Q: What does r²SCAN+U give for BaGdNiFeO₅ (#99)?
A: The mean atomic volume is 12.9 Å³/atom.

Task: estimate the r²SCAN+rVV10 result for ScUSe4 (P2/m).
Answer: mean atomic volume 27.7 Å³/atom

Task: estimate the r2SCAN result for Li₄GdOsO₆ (#5).
Answer: mean atomic volume 10.5 Å³/atom

Q: What does r2SCAN give for Ti₅In₃ (#69)?
A: The mean atomic volume is 19.0 Å³/atom.

Task: estimate the r2SCAN result for PuZrF₇ (#4).
Answer: mean atomic volume 16.9 Å³/atom

Task: estimate the r²SCAN+rVV10 result for C₄H₈Cl₂O₂Sn (#14).
Answer: mean atomic volume 11.9 Å³/atom
Experiment gives it a volume of 12.81 Å³/atom (298 K, diffraction).

Q: What does r2SCAN give for KGdBeF₆ (#11)?
A: The mean atomic volume is 13.5 Å³/atom.

Q: What does r2SCAN give for BaRuAuP (#129)?
A: The mean atomic volume is 22.9 Å³/atom.